{"formula": "Ag2CuInSe4(100) surface", "sg": "I-42m, #121", "case": "10.7 Å thick film", "xc": "DFT (r2SCAN)", "work function φ [eV]": 5.65}
{"formula": "MgVI4", "case": "neutral iodine monovacancy (v_I) (next to 2 Mg and 1 V) in a sheet, 36 atoms per supercell, pure elements as reference", "xc": "SevenNet-l3i5 (machine-learned potential)", "defect formation enthalpy ΔH_f [eV]": 2.24}
{"formula": "Ti3Cu4Si2(10-10) surface", "sg": "P-62m, #189", "case": "20.9 Å thick film", "xc": "DFT (r2SCAN)", "DOS within ~0.2 eV of E_F [states/eV per atom]": 0.505}
{"formula": "PtPd2Ag6(100) surface", "sg": "C2/m, #12", "case": "8.4 Å thick film", "xc": "EAM (force field)", "surface energy σ [J/m²]": 1.31}
{"formula": "Sc4Co3Zn", "sg": "P4/mmm", "case": "Cd substituting for Zn, 1 in 4", "xc": "r²SCAN+rVV10", "remark": "doubtful: it includes the strain energy of another functional's geometry", "substitution energy [eV]": 0.23}
{"formula": "PdNiCu4(110) surface", "sg": "P4/mmm, #123", "case": "9.4 Å thick film", "xc": "EAM (force field)", "surface energy σ [J/m²]": 1.58}
{"formula": "Ca4PtAu", "case": "(001)-cut slab, ca. 11 Å thick, in the ordered crystal's own setting, outermost Ca sites occupied by Cd", "xc": "DFT (PBEsol)", "average nearest-neighbor distance [Å]": 2.847, "vertical distance between the top and bottom atoms [Å]": 8.640, "nearest-neighbor distance between a substituted site and the rest of the film [Å]": 2.946}
{"formula": "Zr4RuRh3", "sg": "Amm2, #38", "xc": "DFT (r2SCAN)", "Debye temperature derived from elastic moduli [K]": 339.4}
{"formula": "Ni3In", "sg": "P63/mmc, #194", "xc": "HSEsol", "DOS within ~0.4 eV of E_F [states/eV per atom]": 0.371, "spin polarization P close to the Fermi level [%]": -33.89, "maximum local spin moment [μ_B]": 0.666}
{"formula": "HfVO4(010) surface", "sg": "P2/c, #13", "case": "10.2 Å thick film", "xc": "r²SCAN+D3(BJ)-ATM", "total magnetic moment per atom [μ_B/atom]": 0.17}
{"formula": "rhombohedral Bi2Te3", "sg": "R-3m, #166", "case": "substitutional tantalum on the bismuth site (Ta_Bi), 1-in-14 replacement", "xc": "r²SCAN+rVV10", "net μ_spin per cell [μ_B]": 2, "maximum local spin moment [μ_B]": 1.180}
{"formula": "Y4SnPTe2", "sg": "P2/m, #10", "case": "neutral tellurium monovacancy (V_Te) (site 1 of 2), 32 atoms per supercell, pure elements as reference", "xc": "r²SCAN+SOC", "remark": "doubtful: it includes the strain energy of another functional's geometry", "defect formation enthalpy ΔH_f [eV]": 4.29}
{"formula": "Mg2Ir3Zn3", "sg": "Amm2, #38", "case": "neutral iridium monovacancy (V_Ir) (site 1 of 2), 24 atoms per supercell, pure elements as reference", "xc": "hybrid DFT (HSE06)", "remark": "doubtful: it includes the strain energy of another functional's geometry", "defect formation enthalpy ΔH_f [eV]": 0.96}
{"formula": "MgNiO3", "sg": "Pnma", "case": "(100) surface, 7.7 Å film", "xc": "r²SCAN+rVV10", "ionization potential (IP) [eV]": 6.44}
{"formula": "BaSn2F5I", "sg": "Pmma, #51", "case": "substitutional oxygen on the fluorine site (O_F) (site 3 of 3), 1-in-20 replacement", "xc": "WC", "remark": "doubtful: the moment doesn't fit the electron count, so bands are partly filled on this k-mesh", "net μ_spin per cell [μ_B]": 0.666, "maximum local spin moment [μ_B]": 0.217}
{"formula": "Fe2PtPdNi2(110) surface", "sg": "P4/mmm, #123", "case": "7.4 Å thick film", "xc": "WC", "remark": "doubtful: it includes the strain energy of another functional's geometry", "surface energy σ [J/m²]": 2.44}
{"formula": "NbO", "sg": "Pm-3m", "xc": "DFT (r2SCAN)", "mean atomic volume [Å³ per atom]": 12.5, "observed": "volume 12.44 Å³/atom (diffraction)"}
{"formula": "Y3AsS2(10-10) surface", "sg": "P-3m1, #164", "case": "10.2 Å thick film", "xc": "hybrid DFT (HSE06)", "remark": "doubtful: it includes the strain energy of another functional's geometry", "surface energy σ [J/m²]": 1.16}
{"formula": "BiSbSeTe2", "case": "freestanding sheet", "xc": "hybrid DFT (HSE06)", "remark": "doubtful", "conduction band minimum below the vacuum level [eV]": 4.41}
{"formula": "Ag9Cu(101) surface", "sg": "P4/m, #83", "case": "10.1 Å thick film", "xc": "DFT (PBEsol)", "remark": "doubtful: the cell, or its vacuum, may be too small for this result", "work function φ [eV]": 4.22}
{"formula": "LiCl", "case": "(110)-cut slab, roughly 12 Å in thickness, outermost Li sites occupied by Cu", "xc": "DFT (r2SCAN)", "calculated VBM–CBM gap [eV]": 3.17}
{"formula": "Y2VAsO8", "sg": "I-4, #82", "xc": "PET-MAD-S 1.6 (machine-learned potential)", "B_0 [GPa]": 152}
{"formula": "clinopyroxene CoGeO3(001) surface", "case": "7.4 Å thick film", "xc": "r²SCAN+rVV10", "remark": "doubtful: it includes the strain energy of another functional's geometry", "surface energy σ [J/m²]": 1.58}
{"formula": "CrPt6Cu", "sg": "Fm-3m, #225", "case": "neutral chromium-on-copper antisite (Cr_Cu), 32 atoms per supercell, pure elements as reference", "xc": "DFT (LDA)", "remark": "doubtful: it includes the strain energy of another functional's geometry", "defect formation enthalpy ΔH_f [eV]": -0.72}